First-principles data

Calculations on Rb2ZnF6 (space group Fm-3m, cubic) with DFT (PBEsol) (remark: doubtful: a missing or small moment may come from starting with too little spin, or none) yield a density of states within about 0.2 eV of the Fermi energy of 1.084 states/eV per atom.
With r2SCAN meta-GGA, we obtain for AcLu3O4Se2 (space group Cm) a volume per atom of 17.9 Å^3/atom.
With DFT (PBEsol), we obtain for Rb2AgRhH6 (space group P-3m1, trigonal) ((0001) biaxial strain, ε = -4.5%) a static εr of 8.1.
Calculations on Ti2Rh4SiGe (space group Cmmm) (+0.75% biaxial strain in the (001) plane) with r2SCAN meta-GGA yield a density of states within about 0.2 eV of the Fermi energy of 0.357 states/eV per atom, an energy difference ΔE with respect to the unstrained lattice of 2.352 meV per atom and an average of the two in-plane principal stresses (tension taken as positive) of 3.588 GPa.
With DFT (PBEsol), we obtain for K3AgC4N4 (space group R3c, rhombohedral) an elastic modulus C33 of 29.82 GPa, an elastic modulus C44 of 4.39 GPa, a VRH Poisson's ratio of 0.348, a longitudinal wave speed cL in a polycrystal of 3.031 km s⁻¹, a polycrystalline shear wave velocity of 1.462 km s⁻¹ and a Debye temperature from elastic constants of 179.6 K.
Calculations on FePd2Cu (space group P4/mmm, tetragonal) (-0.75% [001] uniaxial strain) with PBEsol+DMFT yield a largest long-lived d-shell local moment in the paramagnetic state of 2.881 Bohr magnetons and a largest instantaneous d-electron local moment of 3.004 Bohr magnetons.
Calculations on CsSnF2Br (space group Cm, monoclinic) (-1.5% [010] uniaxial strain) with DFT (PBEsol) yield a d_max from Sn to its first coordination shell of 2.062 angstrom and an average Poisson strain of 0.280 %.
With GLLB-SC, we obtain for LiNbTeO6 (space group R3, rhombohedral) a calculated energy gap of 4.48 eV.
Calculations on zinc-blende aluminium antimonide (+1.5% [110]/[001] shear strain) with DFT-LDA (remark: without LO-TO splitting) yield a highest phonon wavenumber at q = 0 (without LO–TO splitting) of 318 cm^-1. When unstrained AlSb (F-43m) is measured, the highest zone-centre phonon is 319 cm⁻¹ (infrared reststrahlen reflectivity).
Calculations on β-V2O5 (space group P21/m) (+2.4% biaxial strain in the (001) plane) with HSE06+D3(BJ) yield a lowest zone-centre optic mode frequency (negative when imaginary) of 93.22 cm^-1.
With HSE06+D3(BJ), we obtain for ordered ZnCl1.5Br0.5 (space group Pmm2, orthorhombic) a volume per atom of 24.8 Å^3/atom.
Calculations on AlBAs2 (space group R3m, rhombohedral) ((0001) biaxial strain, ε = +1%) with DFT (PBEsol) yield an energy difference ΔE with respect to the unstrained lattice of 1.971 meV per atom and an average of the two in-plane principal stresses (tension taken as positive) of 1.832 GPa.
With PET-MAD-S 1.6 (machine-learned potential), we obtain for PbSn4S5 (space group C2/m, monoclinic) a formation energy per atom of -0.48 eV atom⁻¹.
Calculations on low-cristobalite aluminium orthophosphate (space group C222_1, orthorhombic) with HSE06 hybrid DFT yield a calculated Eg (direct) of 7.370 eV and a relative energy vs. the Cmcm polymorph of -103.4 meV per atom.
With HSE06 hybrid DFT, we obtain for Mg4CoPt3Sb4 (space group P-43m, cubic) a calculated energy gap of 0.00 eV.
Calculations on AgHg2GaSe4 (space group I-42m, tetragonal) with SOGGA yield a calculated energy gap of 0.00 eV.
Calculations on YSc4 (space group I4/mmm) with MACE-MPA-0 (machine-learned potential) yield a G_Hill of 25.55 GPa, an aggregate Young's modulus Y (VRH) of 65.17 GPa, an elastic modulus C11 of 88.78 GPa, an elastic modulus C12 of 16.05 GPa, an elastic modulus C13 of 40.72 GPa and an elastic modulus C33 of 62.92 GPa.
Calculations on MgPt2In (space group Pmm2, orthorhombic) with HSE06 hybrid DFT yield a bulk modulus B0 of 147 GPa.
Calculations on Sr2ZnSeO6 (space group Fm-3m, cubic) with mBJ yield an orientationally averaged effective hole mass (harmonic average) of 1.387 m₀.
With DFT (PBEsol), we obtain for LaAuPb (space group P63mc) a volume per atom of 26.3 Å^3/atom.
Calculations on SrAg2Ga (space group R-3m) (+0.8% uniaxial strain along [1-100]) with BLYP yield a density of states within about 0.2 eV of the Fermi energy of 0.516 states/eV per atom and a mean Fermi speed of 6.537 10⁵ m/s.
With HSE06 hybrid DFT, we obtain for YPdP (space group P6_3/mmc, hexagonal) (constrained to the LaPdP lattice) (remark: without LO-TO splitting) a highest phonon wavenumber at q = 0 (without LO–TO splitting) of 240 cm^-1.
Calculations on ScV3B8 (space group P6/mmm, hexagonal) with LDA+SOC (remark: doubtful: it includes the strain energy of another functional's geometry) yield a formation energy per atom of -0.85 eV atom⁻¹.
Calculations on ordered MgGe2S1.5Se1.5 (space group Cm, monoclinic) with GW (G0W0@r²SCAN) yield a calculated Eg (direct) of 1.108 eV.